[RPA, on RPBE's structures] HfTaB2 (Amm2), (001) surface, sites: 2: E_ads(F) from the RPA = -2.44 eV
[HSE06] LaVO4 (P21/c): calculated band gap = 5.3 eV [expt.: optical gap 3.4 eV (roughly, from a Tauc plot that assumes an indirect gap, at room temperature, by diffuse reflectance, on a polycrystal)]
[r²SCAN] Ni (Fm-3m): transport spin polarization (negative if minority spins dominate) = 15 %, ħω_p (minimum over directions) = 7.81 eV, free-carrier plasma frequency along the direction where it is highest = 7.81 eV, resistivity scaling figure of merit ρ0 × λ = 4.4 10⁻¹⁶ Ω m², best-axis resistivity scaling figure of merit ρ0 × λ = 4.4 10⁻¹⁶ Ω m², worst-axis ρλ product = 4.4 10⁻¹⁶ Ω m² [expt.: Ni (Fm-3m): product of resistivity and mean free path 18.3 10⁻¹⁶ Ω m² (film, 295 K, by Fuchs' model, Fuchs-Sondheimer fit of resistivity against thickness)]
[r2SCAN+rVV10] Al3Sc2(001) surface (Fdd2): E_surf = 1.7 J/m²
[r2SCAN+rVV10] Cs2Pb2Te3(100) surface (I2_13): E_surf = 0.2 J/m²
[r²SCAN] chalcopyrite magnesium silicon phosphide(102) surface: r2SCAN molecular adsorption energy of H2 = -0.13 eV
[r²SCAN] Li2Ni12P7 (P-6): D_calc = 6.39 g/cm^3, decomposition energy ΔEd (compound minus competing phases) = -16 meV/atom, cohesive energy Ec = 4.55 eV atom⁻¹, density of states at the Fermi energy = 0.52 per eV per atom
[r²SCAN] 413 MAX phase AlN3Ti4: heat of formation = -1.6 eV atom⁻¹
[r²SCAN] Mg7Hg2 (P-3m1): magnetization M = 0.0 μB per atom
[r²SCAN] O3ScV (Ibca), neutral oxygen vacancy: ΔM_tot per vacancy = 2 μB
[r2SCAN+rVV10] Sb3Se6Tb (P2_1/m) (remark: 4f moments left out): magnetization M = 0.0 μB per atom
[r²SCAN] GaSe8Zr4 (R-3m): calculated band gap = 0.0 eV
[RPBE] Ge2HfZr2(001) surface (P4/mbm), slab: large: energy of adsorption of OH (GGA-RPBE) = -2.31 eV
[the study of doping limits (r2SCAN, against HSE06's band edges)] Ge3LiP3 (Pmc2_1): upper limit of the Fermi level under n-type doping, measured down from the CBM = 0.27 eV, p-type Fermi level limit above Ev = 0.54 eV
[r²SCAN] Lu5Pd4Si6 (C2/m): magnetization M = 0.0 μB per atom
[r²SCAN] Ca2Cu2Mg(010) surface (C2/c): E_surf = 0.8 J/m²
[HSE06] Sr3WO6 (P21/c): magnetization M = 0.0 μB per atom
[r²SCAN] Gd2Pt (Pnma): D_calc = 10.97 g/cm^3, decomposition energy ΔEd (compound minus competing phases) = 10 meV/atom, cohesive energy Ec = 5.49 eV atom⁻¹, density of states at the Fermi energy = 0.85 per eV per atom
[r²SCAN] Ba2LaO3 (Immm): cell volume per atom = 20 Å³ per atom
[G0W0 with spin-orbit coupling] orthorhombic bismuth metasilicate (Cmc2_1): calculated band gap = 4.2 eV
[r²SCAN] AuBi2Ni(11-20) surface (P-3m1), slab: large: r2SCAN-calculated adsorption energy E_ads for H2O = -0.29 eV, r2SCAN-calculated adsorption energy E_ads for NH3 = -0.66 eV, H2O adsorption energy minus NH3 adsorption energy with the r2SCAN meta-GGA functional = 0.37 eV
[r2SCAN+rVV10] BaCuScS3 (Cmcm), (130) surface: IP = 4.1 eV
[r²SCAN] Mo3Ta4W2(107) surface (I4/mmm): WF = 4.5 eV
[r²SCAN] DyO4Rb5 (Pbca) (remark: 4f moments left out): magnetization M = 0.0 μB per atom
[a hybrid's calculation of manganese's light (HSE06 ΔSCF on r2SCAN+U's structure, scaled to measurement)] BeGe2N4Zn (Pc): photon energy of Mn(II) emission = 1.994 eV
[HSE06] thallium pyrophosphate (P-3m1): calculated minimum direct energy gap = 3.85 eV
[r²SCAN] PtSi2(110) surface (Fm-3m): E_surf = 0.9 J/m²
[HSE06, as a correction to r2SCAN+rVV10] AgCuSiTe4Zn(102) surface (I-4) (remark: a learned potential puts a cut that couldn't be used 0.06 J/m² lower): ionization potential from the HSE06 hybrid functional = 5.29 eV, depth of the HSE06 conduction band edge below the vacuum level at the most stable surface = 3.52 eV
[r2SCAN+rVV10] In2Se3 (P-3m1): layer exfoliation energy = 18.1 meV/Å^2, depth of the highest occupied state below the vacuum level in an isolated layer = 6.553 eV, total magnetic moment per area of an isolated single layer = 0 μB per nm², calculated ΔE (lowest direct gap − fundamental gap, free-standing 1L) = 0.23 eV, calculated Eg(monolayer) − Eg(bulk) = 0.52 eV
[r2SCAN+rVV10] As2GePbPd4 (Pm): D_calc = 9.99 g/cm^3, decomposition energy ΔEd (compound minus competing phases) = 108 meV/atom, cohesive energy Ec = 4.19 eV atom⁻¹, density of states at the Fermi energy = 0.42 per eV per atom
[r²SCAN] Mg4Zr (I4/mmm): D_calc = 2.82 g/cm^3, decomposition energy ΔEd (compound minus competing phases) = 14 meV/atom, cohesive energy Ec = 2.50 eV atom⁻¹, density of states at the Fermi energy = 0.48 per eV per atom
[r2SCAN+rVV10] CsSe3TbZn (Cmcm): heat of formation = -1.7 eV atom⁻¹